Simulation summary

Calculations on rhombohedral ordered AlAs0.5P0.5 (R3m, no. 160) with DFT (PBE) yield a hole effective mass (harmonic mean over directions) of 0.275 m_e.
Calculations on beta′-AgZn ((001) biaxial strain, ε = -2.25%) with LAK yield a volume of 16.8 Å3/atom. Measurements on unstrained AgZn (Pm-3m) find a volume of 15.72 Å³/atom (diffraction).
With SevenNet-l3i5 (machine-learned potential), we obtain for monoclinic TaNbO5 (P2/m, no. 10) a heat of formation of -2.68 eV atom⁻¹.
With HSE06@PBE, we obtain for dolomite-type SrB2SnO6 a theoretical min. direct gap of 6.253 eV.